Calculated properties

When Ga1.5Al0.5O3 (alloy, monoclinic beta, C2/m) is measured, the band gap is 5.15 eV (film, XPS energy loss onset). When ordered Ga$_{1.5}$Al$_{0.5}$O$_{3}$ [P$\bar{1}$] is calculated with HSE06, the calculated E$_{g}$^dir is 4.66 eV.

When ZnGa2O4 (Fd-3m) is measured, the density is 6.1544 g/cm³. We ran r2SCANh on spinel zinc gallium oxide and found that its calculated E$_{g}$^dir is 4.41 eV, its ρ is 6.24 g/cc and its formation energy ΔE$_{cp}$ relative to the most competing phases is -55 meV/atom.

When AgGaSnSe$_{4}$ [I$\bar{4}$] is calculated with HSE06, the calculated E$_{g}$^dir is 1.86 eV.

We ran HSE06 on Sb8Te9 [R-3m] and found that its calculated E$_{g}$^dir is 0.07 eV and its calculated band gap with SOC is 0.00 eV.